{"formula": "Sn2Si2CGe3", "sg": "Amm2", "case": "-4.5% uniaxial strain along [001]", "xc": "r²SCAN", "computed band gap [eV]": 0.00}
{"formula": "SrAg2Zn2", "sg": "I4/mmm", "xc": "HSE06", "remark": "doubtful: it relaxed to a cell whose proportions differ from the given one's by over 8%", "compression modulus [GPa]": 50}
{"formula": "In5As4Sb", "sg": "R3m", "case": "-1.5% uniaxial strain along [11-20]", "xc": "r²SCAN", "volume [Å³ per atom]": 29.6}
{"formula": "MoWTe4", "sg": "P-6m2", "case": "1 + 1 superlattice", "xc": "LDA", "conduction-band effective mass [m_0]": 0.77}
{"formula": "NaTlFe2S4", "sg": "Cm", "xc": "MS0", "remark": "not the ground state; doubtful", "volume [Å³ per atom]": 21.5}
{"formula": "scheelite-type CaWO4", "case": "-1% uniaxial strain along [001]", "xc": "MACE-MPA-0 (machine-learned potential)", "volume [Å³ per atom]": 13.6, "expt.": "unstrained CaWO4 (I41/a): volume = 13.03 Å³/atom (diffraction)"}
{"formula": "Ca2Ga2Al2Se7S", "sg": "Pm", "xc": "PBEsol", "formation energy from the elements [eV atom⁻¹]": -1.04}
{"formula": "Pd5Ni", "sg": "P4/mmm", "xc": "PBEsol", "wavenumber of the lowest-lying optical phonon at the Brillouin zone centre (negative if imaginary) [cm-1]": 77.85}
{"formula": "BaSrBiSbO6", "sg": "Cm", "xc": "MACE-MPA-0 (machine-learned potential)", "formation energy from the elements [eV atom⁻¹]": -2.20}
{"formula": "Ti2S", "sg": "P63/mmc", "case": "on the lattice of Ti2Se", "xc": "PBEsol", "remark": "without LO-TO splitting", "highest phonon wavenumber at q = 0 (without LO–TO splitting) [cm-1]": 303}
{"formula": "CdSn2I4Br2", "sg": "C2/m", "xc": "r²SCAN+rVV10", "compression modulus [GPa]": 15}
{"formula": "CaAg2S2", "sg": "P-3m1", "xc": "PBEsol", "single-crystal elastic constant C13 [GPa]": 49.34, "single-crystal elastic constant C33 [GPa]": 103.8, "single-crystal elastic constant C44 [GPa]": 32.83, "polycrystalline Poisson's ratio ν (Hill average)": 0.313, "aggregate compressional wave velocity V_P [km/s]": 4.552, "speed of sound (shear waves, polycrystal) [km/s]": 2.375}
{"formula": "CaPdAuZn", "sg": "R3m", "case": "on the lattice of CaPdCuZn", "xc": "HSE06", "electronic DOS in a window of about ±0.2 eV centered on the Fermi energy [states/eV per atom]": 0.306, "average electron speed at the Fermi level [10⁵ m/s]": 9.278}
{"formula": "ScHfRuCu", "sg": "F-43m", "xc": "SOGGA", "formation energy from the elements [eV atom⁻¹]": -0.40}
{"formula": "KCuCl2", "sg": "I-42d", "xc": "HSE06+BSE", "lowest direct exciton binding energy [eV]": 0.696, "photon energy of the first optically allowed exciton resonance [eV]": 2.358}
{"formula": "Ge2N2O", "sg": "Cmc21", "case": "+3% uniaxial strain along [010]", "xc": "r²SCAN+D3(BJ)-ATM", "computed smallest valence-to-conduction band gap at the same k-point [eV]": 3.479}